First-principles data

In3PSb2 (space group I-4m2), (001) biaxial strain, ε = +1.5% by PBE -> a 4.603 Å, unit-cell parameter c 18.90 Å, crystallographic density Dx 5.132 g/cm³, nearest-neighbor distance averaged over all atoms 2.763 Å, min. In–1NN distance 2.676 Å, longest center-to-vertex distance in the In coordination polyhedron 2.850 Å
ordered Sb2S1.5Te1.5 (space group Immm), at 2 GPa by LDA -> a 3.705 Å, cell length b 5.864 Å, unit-cell parameter c 22.78 Å, crystallographic density Dx 6.483 g/cm³, nearest-neighbor distance averaged over all atoms 2.801 Å, min. Sb–1NN distance 2.689 Å
ordered Hf0.5Ti1.5N (space group Amm2), (010) biaxial strain, ε = -0.5% by PBEsol -> a 3.050 Å, cell length b 6.968 Å, unit-cell parameter c 7.174 Å, crystallographic density Dx 7.626 g/cm³, nearest-neighbor distance averaged over all atoms 2.081 Å, min. N–1NN distance 2.058 Å
ordered Mg0.5Hg0.5S5 (space group C2/m) by PBE+D3(BJ) -> a 8.917 Å, cell length b 7.984 Å, unit-cell parameter c 7.795 Å, crystallographic density Dx 3.436 g/cm³, nearest-neighbor distance averaged over all atoms 2.155 Å, ∠(a, c) of the conventional cell 108.2 deg
cubic barium metatitanate by PBE -> a 4.029 Å, crystallographic density Dx 5.919 g/cm³, nearest-neighbor distance averaged over all atoms 2.182 Å; vs measured: a = 4.01 Å (cubic perovskite, just above 120 C), density 6 g/cm³ (cubic perovskite)
gadolinium copper oxide (space group I4/mmm), uniaxial [001] strain of -1% by PBE -> a 3.918 Å, unit-cell parameter c 11.85 Å, crystallographic density Dx 8.070 g/cm³, nearest-neighbor distance averaged over all atoms 2.145 Å, min. Cu–1NN distance 1.959 Å, longest center-to-vertex distance in the Cu coordination polyhedron 1.959 Å; vs measured: unstrained Gd2CuO4 (I4/mmm): a = 3.892, c = 11.878 Å (295 K, X-ray diffraction)
Zr3Co8Al (space group R3m) by PBE -> a 4.833 Å, unit-cell parameter c 23.73 Å, crystallographic density Dx 8.014 g/cm³, nearest-neighbor distance averaged over all atoms 2.522 Å, min. Co–1NN distance 2.387 Å, longest center-to-vertex distance in the Co coordination polyhedron 2.880 Å
SrAgAs (space group P63/mmc) by PBE -> a 4.569 Å, unit-cell parameter c 8.474 Å, crystallographic density Dx 5.862 g/cm³, nearest-neighbor distance averaged over all atoms 2.886 Å; vs measured: a = 4.528, c = 8.294 Å (powder XRD)